First-principles data

According to DFT (PBE), ordered TiSi0.5Ge0.5 (P2/m) (biaxially strained by -1.5% in the (001) plane) has an electronic density of states near the Fermi level (within about 0.2 eV) of 0.556 states/eV per atom, a strain-induced change in total energy of 4.367 meV per atom and a mean in-plane stress σ_∥ (positive = tensile) of -2.863 GPa.
According to SCAN, ordered Ga0.5Al0.5Bi (P3m1) has an electronic density of states near the Fermi level (within about 0.2 eV) of 0.042 states/eV per atom.
At the DFT-LDA level, CrFeCl4 (Cm) (biaxially strained by +2.4% in the (001) plane) shows an electronic density of states near the Fermi level (within about 0.2 eV) of 0.793 states/eV per atom, a DOS spin polarization near E_F of -45.69 %, a largest on-site spin moment of 3.427 Bohr magnetons, a strain-induced change in total energy of 6.715 meV per atom and a mean in-plane stress σ_∥ (positive = tensile) of 2.219 GPa.
At the DFT (PBEsol) level, Pt5Ga3 (Cmmm) (at p = 15 GPa) shows an electronic density of states near the Fermi level (within about 0.2 eV) of 0.328 states/eV per atom.
At the DFT (PBE) level, Fe2Co3Pt3 (P-4m2) shows an electronic density of states near the Fermi level (within about 0.2 eV) of 0.822 states/eV per atom, a DOS spin polarization near E_F of -46.11 % and a largest on-site spin moment of 2.941 Bohr magnetons.
According to optB88-vdW, a nanosheet of VSe2 (uniaxial Δa/a_0 = +1%, with a the shortest lattice vector) (remark: not the ground state; doubtful) has an electronic density of states near the Fermi level (within about 0.2 eV) of 0.631 states/eV per atom, a DOS spin polarization near E_F of -14.57 % and a largest on-site spin moment of 0.437 Bohr magnetons.
According to DFT-LDA, ordered Ge0.75Sn0.25 (P21/m) has an electronic density of states near the Fermi level (within about 0.2 eV) of 0.099 states/eV per atom.
According to PW91, MnFeCo3Pd3 (Pmmm) has an electronic density of states near the Fermi level (within about 0.2 eV) of 1.131 states/eV per atom, a DOS spin polarization near E_F of -17.06 % and a largest on-site spin moment of 2.997 Bohr magnetons.
At the LAK level, kappa-Fe3AlC shows an electronic density of states near the Fermi level (within about 0.2 eV) of 0.631 states/eV per atom, a DOS spin polarization near E_F of -52.73 % and a largest on-site spin moment of 2.226 Bohr magnetons.
At the AM05 level, Zr2NiAuIn (Cmmm) (remark: doubtful: the k-mesh, or the interpolation on it, may be too coarse) shows an electronic density of states near the Fermi level (within about 0.2 eV) of 0.584 states/eV per atom.
According to r2SCAN meta-GGA, Au2PdAg (F-43m) (with the lattice vectors of Au2NiAg) has an electronic density of states near the Fermi level (within about 0.2 eV) of 0.261 states/eV per atom and a mean Fermi velocity ⟨v_F⟩ of 10.15 10⁵ m/s.
At the DFT (PBEsol) level, TaMoN2 (P4/mmm) shows an electronic density of states near the Fermi level (within about 0.2 eV) of 0.565 states/eV per atom.
At the r2SCAN meta-GGA level, TaTiWMo (Pmmn) (uniaxial strain ∥ [100]: +1.5%) shows an electronic density of states near the Fermi level (within about 0.2 eV) of 0.957 states/eV per atom, a strain-induced change in total energy of 2.000 meV per atom and a uniaxial stress σ (positive in tension) of 2.884 GPa.
At the DFT (PBE) level, Fe2PtNi5 (P4/mmm) (uniaxial [001] strain of +1%, laterally clamped) shows an electronic density of states near the Fermi level (within about 0.2 eV) of 0.743 states/eV per atom, a DOS spin polarization near E_F of -59.92 % and a largest on-site spin moment of 3.037 Bohr magnetons.
According to DFT (PBE), TiZrCu (I4mm) has an electronic density of states near the Fermi level (within about 0.2 eV) of 0.630 states/eV per atom and a mean Fermi velocity ⟨v_F⟩ of 3.351 10⁵ m/s.
At the LAK level, Ca2AgSn (Amm2) (remark: doubtful: the k-mesh, or the interpolation on it, may be too coarse) shows an electronic density of states near the Fermi level (within about 0.2 eV) of 0.461 states/eV per atom and a mean Fermi velocity ⟨v_F⟩ of 4.806 10⁵ m/s.
According to DFT-LDA, CoCu2Sn (P4/mmm) has an electronic density of states near the Fermi level (within about 0.2 eV) of 0.726 states/eV per atom, a mean Fermi velocity ⟨v_F⟩ of 3.443 10⁵ m/s and a largest on-site spin moment of 0.000 Bohr magnetons.
At the WC level, BaAl4 (I4/mmm) shows an electronic density of states near the Fermi level (within about 0.2 eV) of 0.272 states/eV per atom.
In the lab, LaAg (Pm-3m) shows a C11 of 60.3 GPa (270 K, elastic constant measurement) and a C12 of 43.2 GPa (270 K, elastic constant measurement). At the DFT (PBE) level, LaAg (Pm-3m) shows an electronic density of states near the Fermi level (within about 0.2 eV) of 1.113 states/eV per atom, a mean Fermi velocity ⟨v_F⟩ of 4.366 10⁵ m/s, a VRH shear modulus G of 13.80 GPa, a Young's modulus (Voigt–Reuss–Hill average) of 37.96 GPa, a second-order elastic constant C11 of 59.87 GPa and a second-order elastic constant C12 of 45.89 GPa.
At the PBE+D3(BJ) level, VPt2S6 (C2/m) (on the lattice of VPt2Se6) shows an electronic density of states near the Fermi level (within about 0.2 eV) of 0.518 states/eV per atom, a DOS spin polarization near E_F of 70.15 % and a largest on-site spin moment of 1.323 Bohr magnetons.
At the DFT (PBEsol) level, BaPd2PAs (P4/mmm) (biaxially strained by +3% in the (001) plane) shows an electronic density of states near the Fermi level (within about 0.2 eV) of 0.334 states/eV per atom, a strain-induced change in total energy of 14.53 meV per atom and a mean in-plane stress σ_∥ (positive = tensile) of 4.013 GPa.
According to DFT (PBEsol), TiPt3Si4 (Pm) has an electronic density of states near the Fermi level (within about 0.2 eV) of 0.569 states/eV per atom.
At the rSCAN level, CuRu3 (R-3m) (with the lattice vectors of CuAl3) shows an electronic density of states near the Fermi level (within about 0.2 eV) of 1.056 states/eV per atom.
At the r2SCAN meta-GGA level, HfMoN2 (P-6m2) shows an electronic density of states near the Fermi level (within about 0.2 eV) of 0.242 states/eV per atom and a mean Fermi velocity ⟨v_F⟩ of 2.396 10⁵ m/s.
At the r2SCAN meta-GGA level, HfNbO4 (P-4m2) (remark: doubtful: the average over energy may be far from the value at the Fermi level itself, and can even change the other way) shows an electronic density of states near the Fermi level (within about 0.2 eV) of 0.660 states/eV per atom.
According to revPBE, Hf2CN (R-3m) (+1.5% uniaxial strain along [0001], other dimensions held) has an electronic density of states near the Fermi level (within about 0.2 eV) of 0.227 states/eV per atom.
At the DFT (PBE) level, PdNiGe2 (Pmn21) ([100]–[001] shear strain: +3.6%) shows an electronic density of states near the Fermi level (within about 0.2 eV) of 0.314 states/eV per atom.
According to DFT (PBE), WVP2Br2 (P-6m2) (remark: doubtful) has an electronic density of states near the Fermi level (within about 0.2 eV) of 0.847 states/eV per atom.
According to DFT (PBE), TaVO4 (Cmmm) (on the lattice of TaNbO4) has an electronic density of states near the Fermi level (within about 0.2 eV) of 0.404 states/eV per atom, a DOS spin polarization near E_F of 78.90 % and a largest on-site spin moment of 1.866 Bohr magnetons.
At the optB88-vdW level, Zr2Nb2Si3Ge (Pm) (with the lattice vectors of Ti2Nb2Si3Ge) (remark: doubtful: the average over energy may be far from the value at the Fermi level itself, and can even change the other way) shows an electronic density of states near the Fermi level (within about 0.2 eV) of 0.435 states/eV per atom.
At the DFT (PBE) level, NbVNi6 (C2/m) (uniaxial [001] strain of +2%, laterally clamped) shows an electronic density of states near the Fermi level (within about 0.2 eV) of 0.545 states/eV per atom.
At the DFT (PBEsol) level, TiNbN2 (P4/mmm) (biaxially strained by -0.75% in the (001) plane) shows an electronic density of states near the Fermi level (within about 0.2 eV) of 0.461 states/eV per atom, a mean Fermi velocity ⟨v_F⟩ of 7.799 10⁵ m/s, a strain-induced change in total energy of 2.744 meV per atom and a mean in-plane stress σ_∥ (positive = tensile) of -5.564 GPa.